DFT results

Q: What does DFT-PBEsol give for MoInZn2 (space group P4/mmm, #123)?
A: The DOS near E_F (about ±0.2 eV) is 0.605 states/eV per atom, the Drude plasma energy ħω_p averaged over directions is 6.818 eV, the basal-plane Drude plasma energy ħω_p is 7.404 eV, the intraband plasma energy for polarisation parallel to the c axis is 5.462 eV, the ρ_0λ averaged over transport directions is 8.112 10⁻¹⁶ Ω m² and the bulk resistivity × MFP, basal plane is 7.159 10⁻¹⁶ Ω m².

Task: estimate the DFT-r2SCAN result for CsPb2F5 (space group I4/mmm, #139) (remark: without LO-TO splitting).
Answer: maximum zone-center phonon frequency (no LO-TO splitting) 307 1/cm

Task: estimate the DFT-PBEsol result for SnSi4O9 (space group C2, #5) (remark: doubtful).
Answer: electron effective mass m* 1.54 m₀

Task: estimate the DFT-r2SCAN result for ReB2-type OsB2.
Answer: density 12.98 g/cc, mean nearest-neighbour (NN) spacing 1.977 Å, lattice parameter along the a axis 2.930 Å, unit cell dimension c 7.292 Å and average distance from the Os site to its 8 nearest neighbors 2.217 Å
In experiments on it, a = 2.916, c = 7.376 Å (powder X-ray diffraction). In experiments on OsB2 (Pmmn), the density is 12.828 g/cm³ (X-ray).

Q: What does WC give for ReRh2 (space group Cmcm, #63) (ε_biax = +2% in the (010) plane)?
A: The DOS near E_F (about ±0.2 eV) is 0.680 states/eV per atom.

Q: What does DFT (LDA) give for Hf2ZrAlC4 (space group Pmmm)?
A: The DOS near E_F (about ±0.2 eV) is 0.386 states/eV per atom.

Task: estimate the MS1 result for ScBa2TaO6 (space group Amm2).
Answer: electron effective mass m* 0.95 m₀

Q: What does DFT-r2SCAN give for In4N2PAs (space group R3m)?
A: The formation energy is -0.01 eV per atom.